Calculated properties

* ZnCdTe₂ (space group P4̄m2), [110] axis strained uniaxially by +3%: HSEsol calculated band gap 1.5 eV
* CsPdC2N2Br (space group I4/mmm): HSE calculated band gap 3.0 eV
* AlIn₂YN₄ (space group I4/mmm), at the lattice parameters of ScIn₂AlN₄: HSE calculated band gap 1.9 eV
* Hf3Br2Cl4 (space group P3m1), -0.75% biaxial strain in the (0001) plane: TASK calculated band gap 1.1 eV
* AlGa₃Se₂S₂ (space group P3m1): mTASK calculated band gap 2.6 eV
* AlInCu₂Se₄ (space group Ama2): r²SCAN calculated band gap 0.0 eV
* HCl₃ (space group P2₁/m): HSE06+D3(BJ) calculated band gap 3.6 eV
* silver thioaluminate (AgAlS₂) (space group P3m1), [112̄0] axis strained uniaxially by -0.5%: GLLB-SC calculated band gap 3.1 eV; vs experiment: unstrained AgAlS2 (chalcopyrite, I-42d): band gap = 3.13 eV
* CsBrI₆ (space group C2/m): HSE calculated band gap 1.6 eV
* lithium rubidium molybdate (RbLiMoO₄) (space group P6₃): AM05 calculated band gap 4.4 eV
* In₃BN₂P₂ (space group P3m1): MS1 calculated band gap 0.0 eV
* CSi₅ (space group R32), (0001) biaxial strain, ε = +0.5%: GGA-PBEsol calculated band gap 0.0 eV
* C8H6Te2 (space group P21/c), at 1.5 GPa: PBE0-1/3 calculated band gap 3.6 eV
* Cr₂BaO₅ (space group Pmmn), [001] axis strained uniaxially by +3%: r²SCAN+rVV10 calculated band gap 1.0 eV
* TaMoSi2C4 (space group P3m1), at 6 GPa: HSE calculated band gap 0.0 eV
* iron trigallide (FeGa₃) (space group P4₂/mnm): HSE calculated band gap 1.0 eV
* CuNb₅ (space group P4/mmm): HSE calculated band gap 0.0 eV
* CrHfCN (space group I-4m2): HSE12s calculated band gap 0.0 eV
* lanthanum sulfofluoride (LaSF) (space group P6₃/mmc): HSE12 calculated band gap 3.1 eV; vs experiment: LaSF (P4/nmm): band gap = 2.71 eV (powder, diffuse reflectance)
* BiTlF₆ (space group R3̄): HSE calculated band gap 2.8 eV
* VTiHf₂O₈ (space group Imm2): GGA-PBEsol calculated band gap 0.0 eV
* Mn3Cu11 (space group C2/m): GGA-PBEsol calculated band gap 0.0 eV
* wurtzite gallium monophosphide (space group P6₃mc), +3.38% shear, axes [11̄00] and [112̄0]: r²SCAN calculated band gap 1.4 eV; vs experiment: GaP (P63mc): band gap = 2.19 eV (nanostructure, film, 10 K, photoluminescence excitation)
* GaZn₂Ge (space group Pmma): HISS calculated band gap 0.0 eV
* In6P3AsSb2 (space group P3m1), +2% uniaxial strain along [0001]: r²SCAN calculated band gap 0.0 eV
* Pd4Co5Ni (space group P-6m2): MS-B86bl calculated band gap 0.0 eV
* Fe₂Mn₄GeSi (space group P4̄m2): LDA (remark: doubtful) calculated band gap 0.0 eV
* Al₂AgS₄ (space group P4̄2m), (001) plane strained biaxially by +1.5%, remaining dimensions unchanged: HISS calculated band gap 0.0 eV
* LuCsO₂ (space group R3̄m): HSE calculated band gap 3.8 eV
* Xe (space group P63/mmc): DD-PBE0 calculated band gap 10.1 eV; vs experiment: Xe (solid): band gap = 9.3 eV (direct)
* elemental bismuth-IV: mBEEF calculated band gap 0.0 eV; vs experiment: Bi (phase not stated): band gap = 0.8 eV (monolayer, planar honeycomb bonded to SiC(0001), topologically nontrivial gap)
* Pt₃Nb (space group I4/mmm), (001) biaxial strain, ε = +2.4%: LDA calculated band gap 0.0 eV